{"formula": "Ca1 Mg2 Sb2", "sg": "No. 164", "case": "under 1 GPa", "xc": "PBEsol", "volume change [%]": -2.227}
{"formula": "zinc-blende BP", "case": "sheared by +1.12% between the [110] and [001] axes", "xc": "HSEsol", "computed E_g (direct) [eV]": 4.188, "measured": "BP (F-43m): smallest direct gap 4.25 eV (film, photo- and electroreflectance)"}